First-principles data

crystal	symmetry	case	functional	remark	result	measured
Sn3Ge8Pb	P3m1	-2.25% biaxial strain in the (11-20) plane	rev-vdW-DF2	-	energy relative to the unstrained cell 7.420 meV/atom; mean in-plane stress, positive in tension -2.111 GPa	-
Ru₃Ta	#221	-	GGA-PBEsol	-	formation energy -0.18 eV/atom	-
GaO	#71	-	HSE	-	calculated smallest direct gap 3.076 eV	-
GaOSc₃	#221	-	rev-vdW-DF2	-	density of states within about 0.4 eV of the Fermi level 0.651 states/eV per atom	-
Au₂CsK₂RbSb₂	#6	-	LAK	-	calculated band gap 1.40 eV	-
CaF₆Sn	#149	-	PBEsol+D3(BJ)	-	formation energy -3.09 eV/atom	-
AlGa₂InN₆Sc₂	#6	-	r²SCAN	-	volume 10.4 Å³/atom	-
HfMo₂N₄Nb	#10	same cell size and shape as HfZrMo₂N₄	GGA-PBEsol	-	resistivity at 300 K 37.1 μΩ cm	-
O₁₆Sc₇Sr₄Y	#6	-	GGA-PBEsol	-	lowest optical phonon at the zone centre (negative if imaginary) 87.35 cm⁻¹; mean electronic relative permittivity 4.542; long-wavelength refractive index (mean over directions) 2.131	-
ZrRuRhGa	F-43m	-	WC	-	density of states within about 0.2 eV of the Fermi level 0.103 states/eV per atom	-
Pt2Pd2Mg	Immm	-	r2SCAN+D3(BJ)	-	volume 14.9 Å³/atom	-
CN₂NbRu₂	#38	-	GGA-PBEsol	-	lowest optical phonon at the zone centre (negative if imaginary) -328.2 cm⁻¹	-
F₆InNaSr	#149	same cell size and shape as NaSrGaF₆	optB88-vdW	without LO-TO splitting	highest zone-center phonon 513 cm-1	-
Ag3SbS2Te2	C2	-	r²SCAN	without LO-TO splitting	highest zone-center phonon 317 cm-1	-
Ir₄Sb₄Se₃Te	#146	-	GGA-PBEsol	-	bulk modulus 146 GPa	-
ZnSnTeO6	P312	-	GGA-PBEsol	-	hole mass (harmonic mean over directions) 3.343 m_e; shear modulus (Hill average) 47.60 GPa; Young's modulus (Hill average) 127.4 GPa; elastic constant C11 271.4 GPa; elastic constant C12 141.8 GPa	-
Al₂CaS₄	#97	-	r²SCAN	-	formation energy -1.61 eV/atom	-
LuScSe₂	#123	-	PET-OMat-S (machine-learned potential)	-	volume 21.6 Å³/atom	-
Ba₂Br₆InK	#146	-	r²SCAN	without LO-TO splitting	highest zone-center phonon 130 cm-1	-
Cl₃I₃In₄Na₂	#5	-	r²SCAN	-	density 4.188 g/cm³; mean distance to the nearest neighbour 2.951 Å; lattice constant a 7.378 Å; lattice constant b 14.88 Å; lattice constant c 7.817 Å; β of the conventional cell 113.5 °	-
orthorhombic SiSe2	Ibam	-	r2SCAN+rVV10	-	volume 27.9 Å³/atom	volume 28.25 Å³/atom (diffraction)
Cs₂I₆KTl₃	#8	-	r²SCAN	-	hole mass (harmonic mean over directions) 2.043 m_e; highest zone-centre vibration of the computed cell 95.28 cm⁻¹; energy of mixing from KTlI2 and CsTlI2 in the R3m structure 3.744 meV/atom	-
Al₄CoCu₂Ir	#35	-	WC	-	density of states within about 0.2 eV of the Fermi level 0.095 states/eV per atom	-
AgHS	Aem2	-	r2SCAN+D3(BJ)	-	lattice constant a 4.815 Å; lattice constant c 6.075 Å; density 4.309 g/cm³; mean distance to the nearest neighbour 1.695 Å	-